SevenNet-0 (machine-learned potential) predicts that rhombohedral BrClNa₂ (space group R3̄m, no. 166) (at the lattice parameters of Ag₂ClBr) has an elastic constant C44 of 17.71 GPa, a ν (Hill average) of 0.290, a longitudinal wave velocity of the polycrystalline aggregate of 4.154 km/s, a transverse acoustic velocity v_T in polycrystalline form of 2.257 km/s and a Debye temperature Θ_D from the average sound velocity of 260.9 K.

DFT (PBEsol) gives tetragonal SSeZn₂ (space group P4̄m2, no. 115) a calculated minimum direct band gap of 1.545 eV.

MACE-MPA-0 (machine-learned potential) predicts that trigonal AlAs₃GaIn (space group P3m1, no. 156) (remark: without LO-TO splitting) has a highest phonon wavenumber at q = 0 (without LO–TO splitting) of 334 1/cm.

GW (G0W0 from PBE) gives 2H-I₂Pb a calculated minimum direct band gap of 3.065 eV. Measurements on it find a band gap of 2.34 eV (298 K).

DFT (PBEsol) gives Ta3Si (space group Pm-3n) (on the lattice of Mo3Si) a mean nearest-neighbor separation of 2.502 Å and a Ta-site bond length averaged over the 14 nearest neighbours of 2.824 Å.

PET-OMat-S (machine-learned potential) gives tetragonal K₂MoO₆Os (space group P4/mmm, no. 123) a Hill-averaged shear modulus G_H of 105.9 GPa, an E_Hill of 264.3 GPa, an elastic constant C11 of 352.7 GPa, an elastic constant C12 of 94.37 GPa, an elastic constant C13 of 74.94 GPa and an elastic constant C33 of 375.4 GPa.

DFT (PBE) gives trigonal NiPtTe₂ (space group P3̄m1, no. 164) a mean atomic volume of 20 Å³/atom.

MACE-MPA-0 (machine-learned potential) predicts that Pb2HfTiO6 (space group R3m) (remark: doubtful: the cell is unstable against strain in DFT) has an elastic constant C11 of 151.4 GPa, an elastic constant C12 of 177.7 GPa, an elastic constant C13 of 64.28 GPa, an elastic constant C33 of 197.5 GPa and an elastic constant C44 of -190.5 GPa.

WC gives LiZrNbAg (space group Pmm2) (+2% biaxial strain in the (100) plane) an electronic DOS in a window of about ±0.2 eV centered on the Fermi energy of 1.008 states/eV per atom.

PBE+U gives monoclinic Ag₂Mn₃Na₄O₆ (space group C2/c, no. 15) a mean atomic volume of 15 Å³/atom.

DFT (LDA) predicts that wurtzite CuI (under uniaxial strain of +2% in the [0001] direction) has a strain-induced change in total energy of 2.223 meV atom⁻¹ and a uniaxial stress (tension positive) of 1.396 GPa.

DFT (PBE) predicts that monoclinic La₃O₁₀Re₂ (space group C2/m, no. 12) (ε_biax = -1.5% in the (001) plane) (remark: doubtful: the average over energy may be far from the value at the Fermi level itself, and can even change the other way) has an electronic DOS in a window of about ±0.4 eV centered on the Fermi energy of 0.189 states/eV per atom.

GLLB-SC predicts that a 2D form of MoO₆W (under an in-plane biaxial strain of -2%) has a calculated minimum direct band gap of 3.179 eV.

HSE06@PBE gives monoclinic CdMg₃O₆Zn₂ (space group Pm, no. 6) (uniaxially strained by -2.4% along [010], zero transverse strain) a calculated minimum direct band gap of 2.792 eV.

DFT (r2SCAN) predicts that orthorhombic O₈Ti₂VW (space group Cmmm, no. 65) (remark: not the ground state) has a mean atomic volume of 11 Å³/atom.

SevenNet-0 (machine-learned potential) predicts that MgZn5Se6 (space group P3m1) (remark: without LO-TO splitting) has a highest phonon wavenumber at q = 0 (without LO–TO splitting) of 283 1/cm.

PBE+U gives hexagonal Au₉Eu₄Hg₁₃ (space group P6̄m2, no. 187) a lattice constant a of 13.66 Å and a c-axis length of 4.036 Å.

DFT (PBEsol) gives hexagonal C₂GaTa (space group P6₃mc, no. 186) (remark: without LO-TO splitting) a highest phonon wavenumber at q = 0 (without LO–TO splitting) of 831 1/cm.

DFT (LDA) predicts that trigonal SeTeZn₂ (space group P3m1, no. 156) (ε_biax = +1.5% in the (112̄0) plane) (remark: without LO-TO splitting) has a highest phonon wavenumber at q = 0 (without LO–TO splitting) of 213 1/cm.

rev-vdW-DF2 predicts that Al2B2N3P (space group Pmm2) (at 2 GPa) has a mean atomic volume of 12 Å³/atom.

DFT (PBE) predicts that orthorhombic Mo₃ReS₈ (space group Imm2, no. 44) (pressurized to 2 GPa) has an electronic DOS in a window of about ±0.4 eV centered on the Fermi energy of 0.240 states/eV per atom.

DFT (PBEsol) predicts that tetragonal Co₄FePt₃ (space group I4/mmm, no. 139) (ε_biax = +1% in the (001) plane) (remark: doubtful) has a spin polarisation in the vicinity of the Fermi level of -70.31 % and a strain-induced change in total energy of 2.366 meV atom⁻¹.

DFT (r2SCAN) predicts that tetragonal Ba₃O₉SnTi₂ (space group P4/mmm, no. 123) (ε_biax = +2.4% in the (100) plane) (remark: doubtful) has a hole effective mass (harmonic mean over directions) of 1.295 m0.

GW (G0W0 from PBE) gives zinc blende BP (space group F4̄3m, no. 216) a calculated minimum direct band gap of 4.317 eV. As measured, BP (F-43m) has a smallest direct gap of 4.25 eV (film, photo- and electroreflectance).